Computed values

compound	symmetry	system	method	remark	result	experiment
praseodymium monoarsenide (PrAs)	Fm$\bar{3}$m	-	r2SCAN+rVV10	-	formation enthalpy -1.78 eV/atom	formation enthalpy = -73.4 kcal/mol (NaCl structure)
InVO4	Cmcm	on the r2SCAN structure	r2SCAN0	-	computed min. direct gap 5.80 eV	-
zinc-blende aluminium arsenide	F$\bar{4}$3m	-	r2SCAN meta-GGA	-	optical dielectric constant 8.21	electronic permittivity = 8.16
1T-ZrS2	P-3m1	-	B3LYP	it relaxed far from the starting structure	V/N 36.4 Å³/atom	-
BaHgSe$_2$	Pmc2$_1$	-	DFT (PBEsol)	-	computed band-gap energy 0.85 eV	band gap = 1.56 eV (optical diffuse reflectance spectroscopy)
CuSe$_3$Br	Pmna	-	vdW-DF2	-	bulk elastic modulus 20 GPa	-
lacunar spinel AlV$_4$S$_8$	F$\bar{4}$3m	-	vdW-DF3-opt2	-	formation enthalpy -1.10 eV/atom	-
lacunar spinel GaV$_4$Se$_8$	F$\bar{4}$3m	-	optB88-vdW	-	V/N 20.6 Å³/atom	volume = 20.02 Å³/atom (diffraction)
rhombohedral titanium(III) fluoride	-	-	r2SCAN+D3	-	V/N 13.2 Å³/atom	volume = 14.53 Å³/atom (diffraction)
spinel iron thiochromite	-	-	revPBE+D3	D3 may have made this false	V/N 17.3 Å³/atom	volume = 17.83 Å³/atom (diffraction)
B1 tantalum monocarbide	-	-	PBE0	-	formation enthalpy -0.71 eV/atom	formation enthalpy = -144.1 kJ/mol (compiled thermochemical value)
half-Heusler HfCoSb	-	-	HSE06, corrected for spin-orbit coupling	-	computed band-gap energy 1.46 eV	-